DFT results

At the DFT-PBEsol level, GaCu₂InO₄ in #164 (remark: without LO-TO splitting) shows a highest zone-center phonon of 724 cm-1.

At the DFT-PBEsol level, SnGeSi₂O₈ in #5 shows an electron effective mass of 0.60 m_e.

According to PW91, CuScRbN₂ in #115 (remark: doubtful: it includes the strain energy of another functional's geometry) has a formation energy of -0.63 eV/atom.

According to PBE+U, Mn₂PCl in #166 (external pressure of 1.5 GPa) has a magnetic moment of 0.00 μB/atom.

At the DFT-r2SCAN level, TaCu in #221 (remark: doubtful: it includes the strain energy of another functional's geometry) shows a formation energy of 0.20 eV/atom.

According to PW91, Pt₄NaKSe₃S₃ in #8 (-1.6% biaxial strain parallel to (001)) has a computed band gap of 1.05 eV.

According to DFT-PBEsol, In3GaN3As in P3m1 (+2% biaxial strain in the (11-20) plane) has a lattice constant a of 3.605 Å, a lattice constant c of 12.55 Å, a density of 6.374 g/cm³, a mean distance to the nearest neighbour of 2.194 Å, a shortest distance from N to its first shell of neighbours of 2.089 Å and a longest distance from N to its first shell of neighbours of 2.232 Å.

According to DFT-r2SCAN, PtCu in P4/mmm (at 12 GPa) has a density of states within about 0.2 eV of the Fermi level of 0.767 states/eV per atom and a mean Fermi velocity of 4.497 10⁵ m/s.

According to DFT-r2SCAN, PbSi₂Ge₃ in #119 (remark: doubtful: so small a gap may close between the k-points) has a computed band gap of 0.06 eV.

According to DFT (LDA), In₂BAl₂N₅ in #160 has a volume of 11.3 Å³/atom.

At the DFT-PBE level, PdCo in #166 shows a density of 10.25 g/cm³, a mean distance to the nearest neighbour of 2.650 Å, a lattice constant a of 2.681 Å, a lattice constant c of 12.91 Å and a shortest distance from Pd to another atom of 2.650 Å.

At the DFT-PBE level, In2GaAlAs4 in Fmm2 (on the lattice of In2GaAlSb4) shows a mean distance to the nearest neighbour of 2.725 Å and a mean distance from the As site to its 4 nearest neighbours of 2.786 Å.

According to DFT-PBE, CsCl-type RuTi has a volume of 14.6 Å³/atom. As measured, it has a volume of 14.42 Å³/atom (diffraction).

According to DFT-PBEsol, CaF2-type nickel disilicide has a bulk modulus of 159 GPa.

At the SevenNet-0+D3(BJ) (machine-learned potential) level, La₄S₅O in #8 (-3.6% biaxial strain parallel to (001)) shows an energy relative to the unstrained cell of 15.84 meV/atom and a mean in-plane stress, positive in tension of -3.029 GPa.

At the non-SCC DFTB (tight binding) level, 19H-carborundum in #156 (-1.5% biaxial strain parallel to (0001)) shows a volume of 10.3 Å³/atom. In experiments on unstrained SiC (P3m1), the volume is 10.34 Å³/atom (diffraction).

According to DFT-PBEsol, SnGeSb2Te5 in P1 (P1 order with 56% unlike pairs) has a density of 6.395 g/cm³, a mean distance to the nearest neighbour of 2.904 Å, a lattice constant a of 7.401 Å, a lattice constant b of 7.409 Å and a lattice constant c of 11.36 Å. As measured, SnGeSb2Te5 (trigonal, P-3m1) has a density of 6.46 g/cm³ (X-ray density).

According to DFT-r2SCAN, gamma-copper monobromide in #216 (+3% biaxial strain parallel to (001)) has an energy relative to the unstrained cell of 3.648 meV/atom and a mean in-plane stress, positive in tension of 0.861 GPa.

According to GLLB-SC, AlBiO₃ in #160 (remark: doubtful) has a hole mass (harmonic mean over directions) of 1.121 m_e.

According to optB88-vdW, BiSbS3 in C2 has an electron effective mass of 0.30 m_e.

According to DFT-PBE, aluminium nitride in #216 (-2% biaxial strain parallel to (111)) has a lattice constant a of 4.358 Å, a density of 3.290 g/cm³, a mean distance to the nearest neighbour of 1.883 Å, a shortest distance from N to its first shell of neighbours of 1.883 Å, a longest distance from N to its first shell of neighbours of 1.902 Å and a strain normal to the (111) plane of 0.709 %. In the lab, unstrained AlN (hexagonal, P63mc) shows a density of 3.2 g/cm³. In the lab, unstrained AlN (zincblende, F-43m) shows a = 4.38 Å (298 K).

At the DFT (LDA) level, Pb₂OF₂ in #12 shows an electron effective mass of 0.71 m_e.

According to HSE06@PBE, NbTaO₅ in #25 (shear strain of +3.38% between the [100] and [001] directions) has a computed band gap of 3.94 eV.

According to DFT-PBE, face-centered cubic elemental rhodium has an elastic constant C44 of 181.8 GPa, a Poisson's ratio (Hill average) of 0.252, a longitudinal speed of sound in a polycrystal of 6.139 km/s, a transverse speed of sound in a polycrystal of 3.537 km/s and an elastic Debye temperature of 483.5 K. As measured, Rh (Fm-3m) has a C44 of 184 GPa (fcc, 300 K), a Poisson's ratio of 0.26 (fcc, 298 K, annealed), a longitudinal speed of sound of 6190 m/s, a transverse speed of sound of 3470 m/s and a Debye temperature of 478 K (calorimetric, low-temperature limit).

At the DFT-PBEsol level, a two-dimensional crystal of moly disulfide (under an in-plane biaxial strain of +2%) shows a mean distance to the nearest neighbour of 2.405 Å, a height between the outermost atoms of 3.077 Å, a shortest distance from Mo to its first shell of neighbours of 2.405 Å and a longest distance from Mo to its first shell of neighbours of 2.405 Å.

According to DFT-PBEsol, NaH₂As₃O₉ in #2 (-1% biaxial strain parallel to (001)) has a lattice constant a of 7.175 Å, a lattice constant b of 7.485 Å, a lattice constant c of 7.971 Å, a density of 3.763 g/cm³, a mean distance to the nearest neighbour of 1.558 Å and a shortest distance from O to its first shell of neighbours of 1.015 Å. Experiment gives NaH2As3O9 (P-1) a = 7.167, b = 7.575, c = 7.85 Å (diffraction structure determination, on the paper's own axes).

According to PW91, Co3PtGeSi3 in R3 (remark: doubtful: it includes the strain energy of another functional's geometry) has a formation energy of -0.36 eV/atom.

According to PET-MAD-S 1.6+D3(BJ) (machine-learned potential), Mg₂SeS in #115 has a bulk modulus of 53 GPa.

According to DFT-PBE, bcc nickel has a volume of 11.0 Å³/atom. In the lab, Ni (Fm-3m) shows a volume of 10.94 Å³/atom (293 K, diffraction).

At the AM05 level, vanadium hemicarbide in #164 (same cell size and shape as Nb₂C) shows a density of states within about 0.2 eV of the Fermi level of 0.848 states/eV per atom and a mean Fermi velocity of 1.851 10⁵ m/s.

According to DFT-PBEsol, a two-dimensional crystal of VHf₃Se₈ (under an in-plane biaxial strain of +0.8%) (remark: doubtful) has a work function of 5.28 eV.

At the AM05 level, GaAlAs2 in P3m1 (+2% biaxial strain in the (0001) plane, other dimensions held) shows a lowest optical phonon at the zone centre (negative if imaginary) of 63.83 cm⁻¹.